Computed values

CuZn11Ca2Ge4 (I4/mmm, tetragonal) by PET-OMat-S (machine-learned potential) => V/N 17 Å^3/atom
Zr3TaSi2 (Fmm2), neutral Si vacancy, 36-atom cell by HSE06 => average DOS within approximately ±0.4 eV of the Fermi level 0.395 states/eV per atom
FeLaO3 (Imma, orthorhombic) by BEEF-vdW => average DOS within approximately ±0.4 eV of the Fermi level 0.585 states/eV per atom, spin polarization near the Fermi level -53.11 %, maximum site-projected spin moment 3.264 Bohr magnetons [lab value: FeLaO3 (orthorhombic perovskite, Pnma): ordered moment 4.6 μB (for Fe)]
Sn2CdMg3O8 (Imm2, orthorhombic), N_O (next to 1 Cd, 2 Mg and 1 Sn), 1 of 16 replaced by PBEsol => net magnetic moment of the simulation cell (spin only) 1 Bohr magnetons, maximum site-projected spin moment 0.639 Bohr magnetons
K2MnI2Cl4 (I4/mmm) by LDA => maximum site-projected spin moment 2.886 Bohr magnetons
FeYF6(001) surface (Fm-3m, cubic), 12.3 Å thick by HISS => electron affinity χ 5.2 eV
YIrSi3 (I4mm), As substituting for Si (5-fold site), 1 in 15 by PET-OMat-S (machine-learned potential) => substitutional energy 0.2 eV
MnFe2ZnN (P4/mmm) by r²SCAN => bulk modulus B 174 GPa
Ti2Pt3 (Cmcm), (001) surface, 9.2 Å film by r²SCAN => surface energy per unit area 1.7 J m-2
NbTiSi4(001) surface (C2/m, monoclinic), 14.3 Å thick by HSE06 => vacuum work function 4.4 eV
RhNb2S6, two-dimensional structure by r2SCAN+SOC => vacuum work function 6.1 eV
TiLi2K2Se4 (C222, orthorhombic) by r²SCAN => strong-absorption onset (α = 10 μm⁻¹) 2.748 eV, 589 nm reflectivity 18.30 %, index of refraction at 589 nm 2.495, extinction coefficient κ (λ = 589 nm) 0.013, index of refraction at 193 nm 2.119, extinction coefficient κ (λ = 193 nm) 0.842
WC-type MoP by MS0 => average DOS within approximately ±0.4 eV of the Fermi level 0.378 states/eV per atom
wurtzite InAs (P63mc), Cr substituting for In, 1 in 18 by HSE06 (remark: doubtful: the run may have ended in a false, metastable or unconverged electronic or spin state) => calculated gap between the highest occupied and lowest unoccupied levels 0.000 eV
Na (Im-3m, cubic), Bi_Na, 1 of 32 replaced by HSE06 => substitutional energy -1.2 eV
RaPo (Fm-3m, cubic) by TASK => directional harmonic mean hole mass ⟨1/mh*⟩⁻¹ 0.456 m_e
Bi2Pt (P-3m1, trigonal), neutral O_i, calculated in a cell of 27 atoms by HSEsol => average DOS within approximately ±0.4 eV of the Fermi level 0.428 states/eV per atom
HgRbF2Br(010) surface (P21/m, monoclinic), 4.8 Å thick by PBEsol => calculated band-gap energy 2.7 eV
Sn3AlCa4 (I4/mcm, tetragonal) by PBEsol => formation energy per atom -0.6 eV per atom
Bi4Mg2SrBa (I4mm, tetragonal), As_Bi (site 2 of 3), 1 of 20 replaced by r²SCAN => substitutional energy -0.6 eV
MnCaCsCl6(100) surface (C2, monoclinic), 3.5 Å thick by HSE12 => electron affinity χ 5.4 eV
Fe4SiGe3 (Im-3m, cubic) by rMS-RPBEl => formation energy per atom -0.1 eV per atom
RhMg2 (I4/mmm, tetragonal), neutral V_Rh, 27-atom simulation cell, Mg-rich chemical potentials by SG4 => E_form 0.5 eV
In2RuMg (Cmcm, orthorhombic) by SevenNet-0 (machine-learned potential) => lowest optical phonon frequency at Γ (imaginary shown as negative) 50.55 1/cm